PBE run on TaSi2C3 (P3m1) (remark: doubtful: it includes the strain energy of another functional's geometry) finished: ΔEf = 0.0 eV/atom
PET-OMAD-S (machine-learned potential) run on IrRu2 (P-3m1) finished: Hill-averaged shear modulus GH = 233.2 GPa, Hill Young's modulus EH = 567.8 GPa, elastic stiffness constant C11 = 670.5 GPa, elastic stiffness constant C12 = 183.1 GPa, elastic stiffness constant C13 = 155.5 GPa, elastic stiffness constant C33 = 683.3 GPa
TPSS run on wurtzite InN (P63mc) finished: V/N = 16 Å³/atom; vs measured: volume = 15.39 Å³/atom (diffraction)
LDA run on NaNCO (R3m), +1.5% equibiaxial strain in (0001), other strain components zero finished: orientationally averaged effective hole mass (harmonic average) = 2.303 m₀